First-principles data

La2ZrO5 in No. 15, spin-restricted; r²SCAN; volume per atom 15.3 Å3/atom
NaSbTe2 in R-3m; r²SCAN+rVV10; volume per atom 31.0 Å3/atom
La2MoO6 in No. 121; HSE; volume per atom 16.5 Å3/atom [experiment: volume = 14.85 Å³/atom (diffraction)]
Ag3TeSe4 in No. 65; r²SCAN+rVV10; volume per atom 21.8 Å3/atom
Na2ZnGeO4 in No. 7; r²SCANh; volume per atom 13.1 Å3/atom [experiment: volume = 13.26 Å³/atom (diffraction)]
Sr5Bi3N in No. 193; r²SCAN+rVV10; volume per atom 32.0 Å3/atom
YCu4P2 in No. 136; r²SCAN; volume per atom 14.0 Å3/atom
Ca2Ge3O8 in C2/m; r²SCAN; volume per atom 11.6 Å3/atom